Simulation summary

1. 4H-carborundum (P63mc), -1% (10-10) biaxial strain: HSE06 calculated smallest direct gap 4.379 eV [experiment: unstrained SiC (3C, F-43m): smallest direct gap = 6.0 eV (298 K)]
2. Mg3CdSe4 (P-4m2): r²SCAN calculated smallest direct gap 2.543 eV
3. SnGe2SiO8 (P-4): HSE06 calculated smallest direct gap 5.290 eV
4. beta-gallium(II) selenide (P63/mmc), pressure: 2 GPa: evGW@r²SCAN calculated smallest direct gap 2.469 eV [experiment: GaSe (P63/mmc) at ambient pressure: smallest direct gap = 1.97 eV (powder, diffuse reflectance)]
5. GaAlN2 (Cm), +1.5% [100] uniaxial strain: r²SCAN calculated smallest direct gap 3.392 eV
6. indium(III) nitride (InN) (F-43m), +1.2% (001) biaxial strain: HSE06 calculated smallest direct gap 0.387 eV [experiment: unstrained InN (zincblende, F-43m): band gap = 0.61 eV (direct)]
7. Ba2AgCuTe2F2 (P-4m2), at 4 GPa: M06-2X calculated smallest direct gap 5.077 eV
8. LaPO3 (R3m), keeping the LaAsO3 lattice: HSE06 calculated smallest direct gap 4.637 eV
9. HCdOF (Pnma): DD-RSH-CAM calculated smallest direct gap 6.368 eV
10. Al5Sb2As3 (Cm): HSE06 calculated smallest direct gap 1.859 eV
11. In4PAs2Sb (P-4m2): HSE06 calculated smallest direct gap 0.364 eV
12. RbKAuAs (P21/m), -0.75% (010) biaxial strain: MS2 calculated smallest direct gap 1.121 eV
13. Ba3Sr3As4P2 (P-62m): HISS calculated smallest direct gap 1.584 eV, hole mass (harmonic mean over directions) 0.658 m_e
14. PGaO2S (P4mm): HSE06+D3 calculated smallest direct gap 2.322 eV
15. cadmium aluminum sulfide (CdAl2S4) (R-3m): r²SCAN+rVV10 calculated smallest direct gap 2.097 eV [experiment: CdAl2S4 (tetragonal, I-4): band gap = 4.2 eV (approximate)]
16. MgZnSe2 (P-4m2), +0.75% shear strain between [100] and [001]: GGA-PBEsol calculated smallest direct gap 1.730 eV
17. yttrium indate (YInO3) (P63/mmc): B1WC calculated smallest direct gap 3.773 eV
18. Li3TaTe4 (P-43m): rMGGAC calculated smallest direct gap 2.615 eV
19. LaZnAsO (R-3m): mBEEF calculated smallest direct gap 1.291 eV [experiment: LaZnAsO (tetragonal ZrCuSiAs-type, P4/nmm): band gap = 1.5 eV (quoted from earlier work)]
20. vacancy-ordered double perovskite caesium hexachloroplumbate(IV): HSE06 calculated smallest direct gap 2.565 eV
21. vacancy-ordered double perovskite caesium hexachloroplatinate, pressure: 4 GPa: HSE06@PBE calculated smallest direct gap 2.967 eV [experiment: Cs2PtCl6 (Fm-3m) at ambient pressure: optical gap = 2.16 eV (powder)]
22. BeZn4Se5 (R3m): HSE06 calculated smallest direct gap 2.755 eV
23. Si4S7O (P1): HSE06 calculated smallest direct gap 4.039 eV
24. Al4SiC4 (P63mc), +0.75% uniaxial strain along [11-20]: HSE06 calculated smallest direct gap 2.696 eV [experiment: unstrained Al4SiC4 (hexagonal wurtzite-type Al4SiC4, P63mc): smallest direct gap = 3.2 eV (phase modulated spectroscopic ellipsometry)]
25. Ra2AuInO4 (P4/mmm), -0.75% (110) biaxial strain: HSE06 calculated smallest direct gap 3.055 eV, energy relative to the unstrained cell 1.281 meV/atom, mean in-plane stress, positive in tension -1.440 GPa
26. CdZn3S4 (Amm2): B3LYP calculated smallest direct gap 3.111 eV [experiment: Cd0.25Zn0.75S (alloy, P63mc): band gap = 3.2 eV (film, optical absorption)]
27. Ti2Ge5C7 (R3m), -2.4% biaxial strain in the (0001) plane: r²SCAN0 calculated smallest direct gap 2.863 eV
28. LiLuNiSn (F-43m), +2% biaxial strain parallel to (001), zero out-of-plane strain: r²SCAN calculated smallest direct gap 0.940 eV
29. Al5P4Sb (R3m): LAK calculated smallest direct gap 1.332 eV
30. AgSnGaF6 (P312): DD-RSH-CAM calculated smallest direct gap 6.868 eV
31. GaBNP (P3m1): PBE0@PBE calculated smallest direct gap 2.021 eV
32. glaserite-type K3ScV2O8: DSH calculated smallest direct gap 6.988 eV